Computed values

compound	symmetry	system	functional	remark	result	experiment
TaSe2	P-6m2	+4.5% biaxial strain in the (0001) plane	r2SCAN+D3(BJ)	-	density of states within about 0.4 eV of the Fermi level 0.703 states/eV per atom; energy relative to the unstrained cell 56.42 meV/atom; mean in-plane stress, positive in tension 8.513 GPa	-
TaPb2	Fddd	-	r2SCAN-L	-	density of states within about 0.4 eV of the Fermi level 0.542 states/eV per atom	-
Co3Ba2P3	Immm	on the lattice of Ba2Pd3P3	DFT (r2SCAN)	-	density of states within about 0.4 eV of the Fermi level 0.453 states/eV per atom; spin polarisation near the Fermi level -24.85 %; largest spin moment on one atom 1.746 μB	-
Ga6PSb5	Pmmm	on the lattice of In6PSb5	DFT (PBEsol)	doubtful: the cells may differ in a second way, such as a distortion that only some of them made, so their differences needn't come from the stated change	density of states within about 0.4 eV of the Fermi level 0.476 states/eV per atom	-
Ca2Ir2Al7Cd	P2/m	on the lattice of Ba2Ir2Al7Cd	DFT (PBEsol)	-	density of states within about 0.4 eV of the Fermi level 0.386 states/eV per atom	-
AgSbH6	P4/mmm	P4/mmm order with 67% unlike pairs	DFT (LDA)	-	density of states within about 0.4 eV of the Fermi level 0.145 states/eV per atom	-
SnIn2Fe6Sb	P-6m2	spins ferromagnetic	optB88-vdW	-	density of states within about 0.4 eV of the Fermi level 0.945 states/eV per atom; spin polarisation near the Fermi level -50.47 %; largest spin moment on one atom 2.538 μB	-
BiIn3Cu4	Pmm2	-	hybrid DFT (HSE06)	-	density of states within about 0.4 eV of the Fermi level 0.316 states/eV per atom	-
AlNi12P3	P4/mmm	-	AM05	-	density of states within about 0.4 eV of the Fermi level 0.746 states/eV per atom	-
Ga2Al5P4Bi3	R3m	-	optB88-vdW	-	density of states within about 0.4 eV of the Fermi level 0.107 states/eV per atom	-
Mn2CuO4	Fd-3m	spins up-up-down-down	SOGGA11	-	density of states within about 0.4 eV of the Fermi level 0.710 states/eV per atom; largest spin moment on one atom 2.472 μB; energy relative to the parallel start 87.44 meV per Mn atom	-
Co2Ni13	C2/m	on the lattice of Fe13Co2	DFT (PBEsol)	-	density of states within about 0.4 eV of the Fermi level 1.821 states/eV per atom; spin polarisation near the Fermi level -63.03 %; largest spin moment on one atom 1.928 μB	-
In3Rh2Ru	I4/mmm	+0.75% biaxial strain in the (001) plane	DFT (PBEsol)	-	density of states within about 0.4 eV of the Fermi level 0.343 states/eV per atom; energy relative to the unstrained cell 1.293 meV/atom; mean in-plane stress, positive in tension 1.847 GPa	-
Cu2Rh7Sr3	R-3m	-	DFT (PBEsol)	-	density of states within about 0.4 eV of the Fermi level 1.185 states/eV per atom; shear modulus (Hill average) 49.50 GPa; Young's modulus (Hill average) 132.3 GPa; elastic constant C11 198.9 GPa; elastic constant C12 111.9 GPa; elastic constant C13 92.19 GPa	-
Sn3Ba4Ge9	Cm	+1.6% uniaxial strain along [001]	DFT (r2SCAN)	-	density of states within about 0.4 eV of the Fermi level 0.385 states/eV per atom; energy relative to the unstrained cell 1.357 meV/atom; uniaxial stress, positive in tension 0.964 GPa	-
Ir7Ni5	Pmm2	-	HSE12s	-	density of states within about 0.4 eV of the Fermi level 0.771 states/eV per atom	-
IrAl3Mo12	Fm-3	on the lattice of Mo12Co3Ir	rMS-RPBEl	-	density of states within about 0.4 eV of the Fermi level 0.674 states/eV per atom	-
Ni3CoFe2Mn2	Fmmm	-	hybrid DFT (HSE06)	doubtful: the cells may differ in a second way, such as a distortion that only some of them made, so their differences needn't come from the stated change	density of states within about 0.4 eV of the Fermi level 0.278 states/eV per atom; spin polarisation near the Fermi level 5.92 %; largest spin moment on one atom 3.971 μB	-
Fe3YBa2O8	P4/mmm	-	BEEF-vdW	-	density of states within about 0.4 eV of the Fermi level 0.403 states/eV per atom; spin polarisation near the Fermi level -45.60 %; largest spin moment on one atom 3.682 μB	ordered moment = 3.49 μB (for Fe, 295 K, neutron powder diffraction)
Ga2In5SbN8	P3m1	-	DFT (LDA)	-	density of states within about 0.4 eV of the Fermi level 0.128 states/eV per atom	-
V9Nb2	C2/m	-	DFT (r2SCAN)	-	density of states within about 0.4 eV of the Fermi level 1.529 states/eV per atom	-
VZr2Hf3N6	P3m1	+2% biaxial strain in the (0001) plane	r2SCAN+D3(BJ)	-	density of states within about 0.4 eV of the Fermi level 0.420 states/eV per atom; energy relative to the unstrained cell 16.61 meV/atom; mean in-plane stress, positive in tension 11.32 GPa	-
Pb3Ba	R-3m	-	DFT (r2SCAN)	-	density of states within about 0.4 eV of the Fermi level 0.484 states/eV per atom	-
Au2NiPd3	P4/mmm	spins alternating (100) planes	DFT (r2SCAN)	-	density of states within about 0.4 eV of the Fermi level 0.818 states/eV per atom; largest spin moment on one atom 1.052 μB	-